Benchmark for PtIr2(NH3)10Cl10 (C2/m)

Volume
- experiment: 11.07 Å³/atom (294 K, diffraction)
- calculated, r2SCAN+D4: 10.86 Å³/atom
- calculated, r2SCAN+rVV10: 10.7 Å³/atom